- CaSiN₂ [P3₁21]: r²SCAN volume 12 Å^3/atom; vs expt.: CaSiN2 (Pbca): volume = 12.11 Å³/atom (150 K, diffraction)
- CsKSn2O3 [R-3m]: PBE volume 25 Å^3/atom
- Mg2In5Ga [P4/mmm]: PBE volume 24 Å^3/atom
- Lu₄Fe₃O₁₂ [C2]: r2SCAN+U volume 11 Å^3/atom
- α-BiB₃O₆ [C2]: r²SCAN volume 11 Å^3/atom; vs expt.: volume = 11.13 Å³/atom (diffraction)
- MnZr2Cl6 [P3m1]: r2SCAN+U volume 23 Å^3/atom
- Rb₂Mn₂Co₂H₁₃ [Cm]: r²SCAN volume 10 Å^3/atom
- WO₂I₂ [C2/c]: HSE06+D3 volume 24 Å^3/atom
- Ta₃B [Cmcm]: r²SCAN volume 15 Å^3/atom
- Na₂Au [I4/mcm]: r²SCAN volume 25 Å^3/atom; vs expt.: volume = 25.31 Å³/atom (diffraction)
- LiBeN [Pnma]: r2SCAN+rVV10 volume 9 Å^3/atom; vs expt.: LiBeN (P21/c): volume = 8.58 Å³/atom (diffraction)
- LiPF₆ [Fm3̄m]: PBE0 volume 12 Å^3/atom
- Na₂LiLuBi₂ [P4̄m2]: r2SCAN+rVV10 volume 31 Å^3/atom
- KCuF₄ [P2₁/m]: r²SCAN volume 14 Å^3/atom
- CeS [Fm-3m]: PBE volume 23 Å^3/atom; vs expt.: volume = 24.11 Å³/atom (diffraction)
- Cs₂MgMnF₆ [P4/mmm]: HSE06 volume 16 Å^3/atom